| Compound | Symmetry | System | experimental value | Method | Result |
|---|---|---|---|---|---|
| lithium iodate (LiIO₃) | No. 173 | - | thermal conductivity = 0.65 W/(m K) (along c, 298 K), thermal conductivity = 1.27 W/(m K) (α, single crystal, in the basal plane), thermal conductivity = 0.65 W/(m K) (along c, 300 K) | PET-OMAD-S+D3(BJ) (machine-learned potential) | lowest optical phonon at the zone centre (negative if imaginary) 144.4 cm⁻¹; mean lattice thermal conductivity at 300 K 3.542 W/(m K); lattice thermal conductivity across the c axis at 300 K 3.167 W/(m K); lattice thermal conductivity along the c axis at 300 K 4.293 W/(m K); mean lattice thermal conductivity at 300 K with a single isotope of each element 3.548 W/(m K) |
| AgAuC₂Ir₂Lu₄ | No. 139 | [100]–[001] shear strain: +3.38% | - | PBEsol | lowest optical phonon at the zone centre (negative if imaginary) -35.55 cm⁻¹ |